{"formula": "In₂AlN₃", "sg": "P3m1", "case": "+1% (0001) biaxial strain", "xc": "HSE06@PBE", "computed band gap [eV]": 1.23}
{"formula": "CSi₉", "sg": "R3m", "xc": "DFT (PBEsol)", "heat of formation [eV per atom]": 0.19}
{"formula": "GaBNAs", "sg": "P-6m2", "case": "+1% uniaxial strain along [11-20]", "xc": "PBE+D3(BJ)", "lowest ω_opt(Γ) (< 0 if imaginary) [cm⁻¹]": 20.31}
{"formula": "B2 TiPt", "sg": "Pm-3m", "xc": "TPSS", "cell volume per atom [Å3/atom]": 15.8, "experiment": "volume 16.26 Å³/atom (diffraction)"}